r2SCAN run on Ni2Cu2InSn (space group P-6m2) finished: V/N = 14 Å³/atom
r2SCAN+D3(BJ) run on AuGaP2Se6 (space group P-31c) finished: calculated minimum direct band gap = 0.424 eV
HSE06 run on Au3Ag (space group I4/mmm) finished: c13 = 118.7 GPa, c33 = 152.5 GPa, c44 = 40.06 GPa, Poisson's ratio (Voigt–Reuss–Hill average) = 0.399, v_L (polycrystal) = 3.187 km/s, S-wave velocity of the polycrystalline material = 1.305 km/s
rMS-RPBEl run on LaScP2 (space group R-3m) finished: formation enthalpy = -1.5 eV atom⁻¹
PBEsol run on NaCuSe (space group Cmme) finished: V/N = 24 Å³/atom; vs expt.: NaCuSe (P4/nmm): volume = 19.11 Å³/atom (diffraction)
optPBE-vdW run on MgSn5S6 (space group C2/m) (remark: doubtful: it includes the strain energy of another functional's geometry) finished: formation enthalpy = -0.7 eV atom⁻¹
r2SCAN run on Ni2Cu2Al3 (space group I4mm), +2.4% biaxial (001) strain at constant perpendicular cell length finished: mean nearest-neighbour (NN) spacing = 2.515 angstrom, minimum distance from Al to its nearest neighbors = 2.451 angstrom, longest Al–X distance (X = first-shell neighbor) = 3.068 angstrom
v2-sregTM run on FeZrF6 (space group Fm-3m) finished: magnetic moment = 0.5 μB/atom
revPBE0 run on Ag2HgSiSTe3 (space group Cm) finished: calculated minimum direct band gap = 1.771 eV
WC run on Ag finished: D(E) averaged from about 0.2 eV below to about 0.2 eV above E_F = 0.270 states/eV per atom, Fermi-surface average of v_F = 14.02 10⁵ m/s
r2SCAN+SOC run on NbMoWPt2Si6 (space group P1), ordered, space group P1, 100% unlike pairs finished: calculated electronic band gap = 0.0 eV
vdW-DF3-opt2 run on TiPdGe (space group P-62m) finished: V/N = 15 Å³/atom; vs expt.: volume = 15.52 Å³/atom (293 K, diffraction)
PBEsol run on Sn2GeC5 (space group Amm2) finished: V/N = 12 Å³/atom
OFR2 run on Cs2SnBrI3 (space group I4mm) (remark: doubtful: it includes the strain energy of another functional's geometry) finished: formation enthalpy = -1.4 eV atom⁻¹
PBEsol run on Ag3Cu3Sn2 (space group R3m), P = 4.5 GPa finished: V/N = 16 Å³/atom
PBEsol run on Cu5AuAg2In6Sn2 (space group Fmm2), +2.4% biaxial strain in the (010) plane, other dimensions held finished: mean biaxial stress (tension positive) = 3.765 GPa
PBEsol run on La2NiAlO6 (space group R-3) finished: V/N = 11 Å³/atom
mBJ run on Tl3NbO4 (space group I-42m) finished: calculated minimum direct band gap = 3.159 eV
LDA run on MnCu2B4 (space group Immm) finished: formation enthalpy = 0.1 eV atom⁻¹
PBEsol run on Fe7Ni2 (space group P-3m1) finished: lowest Γ-point phonon frequency excluding acoustic modes (imaginary reported as negative) = 130.5 1/cm
optPBE-vdW run on NpIn3 (space group Pm-3m) finished: maximum site-projected spin moment = 4.068 μB; vs expt.: ordered moment = 1.5 μB (for Np, 4 K, Mössbauer spectroscopy)
r2SCAN+D3(BJ) run on C6H8N2O2 (space group P21/c), +1.2% biaxial strain in the (001) plane finished: V/N = 9 Å³/atom; vs expt.: unstrained C6H8N2O2 (P21/c): volume = 8.64 Å³/atom (173 K, diffraction)
PBEsol run on chalcopyrite MgSiN2 (space group I-42d) finished: conduction-band effective mass = 0.42 m0
HSE06 run on NbSn2PtTe7Se (space group Pm), uniaxial [001] strain of -2.25% finished: calculated electronic band gap = 0.0 eV
HSE06 run on Pt2NiSi3 (space group R3m), ε_biax = -1% in the (11-20) plane finished: D(E) averaged from about 0.2 eV below to about 0.2 eV above E_F = 0.289 states/eV per atom, energy relative to the unstrained structure = 1.864 meV per atom, mean biaxial stress (tension positive) = -1.790 GPa
PET-OMat-S (machine-learned potential) run on MgCu2SiS2TeSe (space group Cc) finished: V/N = 22 Å³/atom
HSE06+D3 run on C6H5BrN2 (space group P-1), P = 4 GPa (remark: doubtful) finished: harmonic mean of the directional hole effective masses = 5.123 m0
rVV10 run on ordered Mg1.5Cd0.5Hf2Ni3 (space group Pm), lattice fixed to that of Mg3CdHf4Pt6 (remark: doubtful: the average over energy may be far from the value at the Fermi level itself, and can even change the other way) finished: D(E) averaged from about 0.4 eV below to about 0.4 eV above E_F = 0.807 states/eV per atom
AM05 run on 2H delafossite CuCrO2, 90° spiral magnetic order finished: magnetic moment = 0.0 μB/atom
PBEsol run on Ir4PdNi (space group Amm2) finished: calculated electronic band gap = 0.0 eV
PBEsol run on Ga3In4As4Sb3 (space group R3m), +1% biaxial strain in the (0001) plane finished: V/N = 29 Å³/atom
HISS run on PdCo2Sn4 (space group C2/m), ε_biax = +0.8% in the (100) plane finished: V/N = 18 Å³/atom